First-principles data

According to r2SCANh, Ac2Mg3P4 [P-6m2, No. 187] has a theoretical energy gap of 1.46 eV.

At the r2SCAN+U+rVV10 level, RbCrCl3 [C2/m] shows a highest magnetic moment on any atom of 3.42 μ_B, a μ_0M of 0.00 T and a lowest energy among non-FM spin configurations, referenced to FM of -39 meV per magnetic atom.

According to r2SCAN+rVV10, K4PdP2Cl2 [Ima2] has an energy relative to the most stable decomposition products of 55 meV per atom.

According to r2SCAN+D4, H4O2P2 [P21, No. 4] has a volume of 11.7 A^3/atom.

According to DFT-r2SCAN, Ra3AsAt3 [Pmmm] has a total magnetic moment per atom of 0.00 Bohr magnetons per atom.

According to DFT-HSE06, ClORb3 [I4/mcm, No. 140] has a volume of 31.6 A^3/atom.

According to PBEsol+DMFT at 600 K, paramagnetic, Ca2CrO6Sb [P21/m, No. 11] has a max. local √⟨m_z²⟩ (DMFT) of 3.06 μ_B, a DMFT long-time local moment along one axis in the paramagnetic state, maximum over sites of 2.9 μ_B and a PM-phase electronic gap within DMFT of 1.9 eV.

At the DFT-PBE level, F6InSc [P-31c, No. 163] shows a volume of 15.2 A^3/atom.

At the DFT-HSE06 level, AcCl2O2Y [Pmc21, No. 26] shows a theoretical energy gap of 6.38 eV.

According to r2SCAN+U, CdNiO6Tc2 [R3, No. 146] has a formation energy from the elements of -1.53 eV per atom.

According to r2SCAN0, Li2CaBeF6 [F222] has a theoretical minimum vertical gap between the valence and conduction bands of 11.00 eV and a ρ_calc of 2.63 g/cm3.

According to DFT-r2SCAN, AsGaNiO5 [C2/c, No. 15] has a theoretical minimum vertical gap between the valence and conduction bands of 2.24 eV.

According to DFT-r2SCAN, LaAuSn [P63/mmc] has a modulus of elasticity in shear of 36 GPa and a Young's modulus of elasticity of 92 GPa.

According to HSE06+D3, Hg3Te2Br2 [I213] has a theoretical minimum vertical gap between the valence and conduction bands of 2.65 eV, a ρ_calc of 7.89 g/cm3 and an energy relative to the most stable decomposition products of -51 meV per atom. Measurements on it find a band gap of 2.5 eV and a density of 7.59 g/cm³ (cubic, calculated from X-ray cell).

According to r2SCAN+rVV10, Br3Mg3Sb [Pm-3m, No. 221] has a volume of 25.7 A^3/atom.

At the DFT-PBE level, Nd5As2Te [I4/mcm] (remark: 4f moments left out) shows a highest magnetic moment on any atom of 0.02 μ_B, a μ_0M of 0.02 T and an unsigned degree of spin polarisation at E_F of 7 %.

According to DFT-HSE06, GaTeCl [P3m1] has a theoretical minimum vertical gap between the valence and conduction bands of 2.77 eV.

According to DFT-r2SCAN, post-aragonite BaCO3 has a ρ_calc of 4.93 g/cm3, an energy relative to the most stable decomposition products of 47 meV per atom and an E_coh of 6.04 eV per atom. Measurements on BaCO3 (Pnma) find a density of 4.3 g/cm³ (synthetic).

At the DFT-r2SCAN level, AsB [P63mc, No. 186] shows a volume of 13.7 A^3/atom. Measurements on AsB (F-43m) find a volume of 13.63 Å³/atom (diffraction).

At the DFT-PBE level, B2CaRh3 [P6/mmm, No. 191] shows a total magnetic moment per atom of 0.00 Bohr magnetons per atom.

According to DFT-HSE06, CeSe4Sn [Imm2, No. 44] has a theoretical energy gap of 1.26 eV.

According to DFT-PBE, CsF3H3I [R3, No. 146] has a volume of 26.2 A^3/atom.

At the DFT-HSE06 level, TlBiS2 [R-3m] shows a theoretical minimum vertical gap between the valence and conduction bands of 0.83 eV. As measured, it has a band gap of 0.4 eV.

At the r2SCAN+rVV10 level, As2Mg4Mn2Te3 [R-3m, No. 166] shows a total magnetic moment per atom of 0.00 Bohr magnetons per atom.